DFT results

[DFT-HSE06] ZnBeTe2 in I-42d, temperature: 300: component of the lattice thermal conductivity tensor along c at 300 K (DFT-HSE06, BTE) = 15.46 W/m-K
[HSE06+D3] antimony(III) selenide (Sb2Se3) in P21/c, temperature: 300: component of the lattice thermal conductivity tensor along c at 300 K (DFT-HSE06, BTE) = 1.66 W/m-K [measured: Sb2Se3 (Pnma): thermal conductivity 1 W/(m K) (300 K)]